DFT results

formula  space group  case  theory  max. atomic spin moment m$_s$ [Bohr magnetons]  experiment
SrMn$_2$Sn$_2$O$_7$  Cmcm  -  PBE+U  4.560  -
O3-NaCrO$_2$  -  at p = 5 GPa  SCAN  2.859  -
LiFeS$_2$O$_8$  C2/m  at p = 6 GPa  PBE+U  4.250  LiFeS2O8 (P21/c) at ambient pressure: ordered moment 4.33 μB (for Fe, 1.85 K, neutron powder diffraction)
LiFeMo$_2$O$_8$  P$\bar{1}$  -  PBE+U  4.320  ordered moment 4.23 μB (for Fe, 1.5 K, neutron powder diffraction)
CrMnO4  Cmcm  -  r2SCAN  4.410  -
perovskite YCrO$_3$  -  -  PBE+U  2.880  ordered moment 3 μB (orthorhombic perovskite, for Cr, neutron diffraction)
Cs$_2$Fe$_4$Zn$_2$O$_7$  P4$_2$/mnm  -  PBE+U  3.690  -
MnBi$_2$Te$_4$  R$\bar{3}$m  -  rev-vdW-DF2  4.164  ordered moment 4.04 μB (for Mn, 10 K, neutron powder diffraction)